Pd6 Sb3 Y2 (P-62m) was studied in MACE-MPA-0 (machine-learned potential), where its lowest optical phonon at the zone centre (negative if imaginary) equals 50.58 cm⁻¹. Substitutional Au on the Pt site (AuPt) (next to 3 Pt and 9 Rh) in Pt5 Rh7 (C2/m) (10% Au) was studied in GGA-PBEsol, where its density of states within about 0.4 eV of the Fermi level equals 1.541 states/eV per atom. InAl6N7 (Imm2) was studied in SevenNet-0 (machine-learned potential), where its bulk modulus equals 190 GPa. Within GGA-PBEsol, a neutral Zr-on-Ag antisite defect (ZrAg) in Ag1 Zr5 (P4/mmm) (24-atom cell) is found to have a density of states within about 0.4 eV of the Fermi level of 1.220 states/eV per atom. Within TPSSh, Cd8 S1 Se1 Te6 (Pm) is found to have a theoretical band gap of 1.11 eV. Sn substituting for Mg in Mg2Sc2Ir4B (I4/mmm) (1 in 8) was studied in r²SCAN, where its substitution energy equals 0.77 eV. Cu7 Ga1 Si2 (I4/mmm) was studied in MACE-MPA-0 (machine-learned potential), where its lowest optical phonon at the zone centre (negative if imaginary) equals 60.02 cm⁻¹. A neutral vanadium-on-Zr antisite defect (site 2 of 2) in Hf3 N8 V1 Zr4 (R-3m) (32-atom cell, from the pure elements) was studied in MACE-MPA-0 (machine-learned potential), where its defect formation energy equals 1.36 eV. Pd substituting for Ni in Co6PtNi2Al3 (P-1) (1 in 4) was studied in LDA, where its density of states within about 0.4 eV of the Fermi level equals 1.208 states/eV per atom, its spin polarisation near the Fermi level equals -46.13 %, its net spin moment of the cell equals 15.58 μB and its largest spin moment on one atom equals 1.209 μB. Ca4 Ge3 Si1 Sr4 (I4mm) was studied in HSE03, where its theoretical band gap equals 0.71 eV. Within SCAN+rVV10, a neutral Rh vacancy (VRh) in a sheet of Br1 Rh1 Te1 (36-atom cell, from the pure elements) (remark: doubtful: it includes the strain energy of another functional's geometry) is found to have a defect formation energy of 1.97 eV. When Ag1 C1 N1 O1 (Cmcm) is measured, a = 3.88, b = 10.752, c = 5.804 Å (crystal structure redetermination, on the paper's own axes). Ag1 C1 N1 O1 (Cmcm) was studied in rVV10, where its lattice constant b equals 11.04 Å and its lattice constant c equals 5.952 Å. Within r²SCAN, Br substituting for B (6-fold site) in Ru2B3 (P63/mmc) (1 in 24) is found to have a lattice constant a of 2.960 Å, a lattice constant c of 12.83 Å, a mean distance from the doped site to its 6 nearest neighbours of 2.340 Å and a change in volume per atom of 4.071 %. Substitutional Si on the Bi site (SiBi) in Al2 Bi1 La1 O6 (Imm2) (1 in 4) was studied in HSE06, where its theoretical widest gap near the Fermi level equals 2.318 eV, its theoretical gap between filled and empty levels equals 2.180 eV and its net spin moment of the cell equals 1 μB. The (110) surface of TiFe2Si (Fm-3m) (4.0 Å film) was studied in GGA-PBEsol (remark: doubtful), where its surface energy equals 2.73 J/m². Within r²SCAN, substitutional Bi on the Sn site (BiSn) in stannite-type Cu$_2$CoSnSe$_4$ (1 in 4) is found to have a substitution energy of 0.91 eV. Within MACE-MPA-0 (machine-learned potential), Cu2 Pt6 Zn1 (Fmmm) is found to have a volume of 14.6 Å³ per atom. Within PET-OMat-S+D3(BJ) (machine-learned potential), As3 Bi5 Te6 (Pm) is found to have a bulk modulus of 42 GPa. Within OFR2, Pb substituting for Ge in beta-MoGe2 (I4/mmm) (1 in 18) (remark: doubtful: it includes the strain energy of another functional's geometry) is found to have a substitution energy of 1.95 eV. Within r2SCAN+rVV10, substitutional Zn on the Cu site (ZnCu) (site 1 of 2) in Bi1 Cu3 Se4 (Pmn2$_1$) (1 in 12) is found to have a density of states within about 0.4 eV of the Fermi level of 0.584 states/eV per atom. Within r²SCAN, a neutral N-on-C antisite (site 2 of 2) in Ti8C4NO3 (R-3m) (32-atom cell, from the pure elements) is found to have a defect formation energy of -1.59 eV. Within HISS, Te substituting for S (next to 3 Co and 1 S) in Co3CuS8 (R-3) (1 in 16) is found to have a density of states within about 0.4 eV of the Fermi level of 0.227 states/eV per atom. A neutral native Ba interstitial (Ba$_\text{i}$) in Ba1 Cr2 O8 Tl2 (R-3m) (26-atom cell) was studied in HSE06, where its theoretical gap between filled and empty levels equals 1.625 eV, its net spin moment of the cell equals 2 μB and its largest spin moment on one atom equals 0.984 μB. Within HSE06, substitutional Sb on the Te site (SbTe) (site 2 of 2) in Cd3 S4 Te2 Zn3 (P3m1) (1 in 8) (remark: doubtful) is found to have a theoretical widest gap near the Fermi level of 0.695 eV, a net spin moment of the cell of 0.000 μB and a largest spin moment on one atom of 0.000 μB. Within SevenNet-l3i5 (machine-learned potential), Al3 Cu1 Ni2 (P4/mmm) is found to have a shear modulus (Hill average) of 42.67 GPa, a Young's modulus (Hill average) of 117.0 GPa, an elastic constant C11 of 194.5 GPa, an elastic constant C12 of 139.3 GPa, an elastic constant C13 of 140.0 GPa and an elastic constant C33 of 154.3 GPa. Within GGA-PBEsol, the (110) surface plane of Mn1 Ni2 Zn1 (Fm-3m) (6.0 Å film) (remark: doubtful) is found to have a spin polarisation near the Fermi level of -20.79 %. Within r²SCAN, a neutral Sn-on-Zn antisite in a sheet of SnZnSeTe (36-atom cell, from the pure elements) is found to have a defect formation energy of 1.13 eV. Neutral H at an interstitial site (H$_\text{i}$) in Cl1 Cs1 F6 (R-3) (24-atom cell, from the pure elements) was studied in HSE06, where its defect formation energy equals -2.92 eV. The (100) surface plane of Hg3 Te4 Zn1 (I-42m) (9.6 Å film) was studied in HSE06, where its theoretical band gap equals 1.80 eV. Within GGA-PBEsol, the (010) surface plane of C1 O2 Rb1 (Pbam) (5.6 Å film) is found to have a work function of 3.58 eV. Within r²SCAN, a neutral Ta-on-Pt antisite defect (TaPt) (site 4 of 5) in Nb1 Pt14 Ta1 (P4/mmm) (32-atom cell, from the pure elements) is found to have a defect formation energy of -0.45 eV. Ag1 Sn3 Zr5 (P6$_3$/mcm) was studied in GGA-PBEsol, where its bulk modulus equals 119 GPa.